First-principles data

- B3 BeSe: PBE0 unit-cell parameter a 5.151 Å [observed: a = 5.139 Å (sphalerite, 298 K)]
- filled skutterudite PrFe4P12: vdW-DF-cx (remark: 4f moments left out) μ_spin(Fe) 0.00 μB
- olivine Cd2GeO4: DFT (PBEsol) E_form -1.41 eV per atom
- R-phase BiFeO3: DFT (r2SCAN) K_0 109 GPa [observed: bulk modulus 100 GPa (powder, synchrotron XRD in a diamond anvil cell at room temperature)]
- cubic BaZrO3 (#221): RPBE clamped-ion dielectric permittivity ε(∞) 4.85 [observed: electronic permittivity 4]
- phenakite-type Li2BeF4: RPBE unit-cell parameter a 13.744 Å, length of lattice vector c 9.182 Å [observed: a = 13.29, c = 8.91 Å (Be2SiO4 type, single crystal, hexagonal cell, single-crystal X-ray diffraction)]
- CaF2 (Fm-3m): DFT-LDA (remark: of the electrons alone, at long wavelengths) refraction index 1.54, optical anisotropy Δn 0.000 [observed: refractive index 1.43 (mean index); CaF2 (Fm-3m): size of the birefringence 0.0025 (evaporated film, from columnar microstructure, optic axis normal to film)]
- ordered In0.5Al0.5P (#122): DFT (PBEsol) unit-cell parameter a 5.668 Å, length of lattice vector c 11.304 Å
- AgPd(IO3)3 (#2): r²SCAN+D3 calculated minimum direct energy gap 1.92 eV
- MgBr2 (#164): vdW-DF3-opt2 average volume per atom 26.4 Å³ per atom
- LiAl(PO4)(OH) (#2): HSEsol static k value 6.8
- C15 NbCr2 (#227), on the r2SCAN structure: RPA cohesive energy 4.80 eV per atom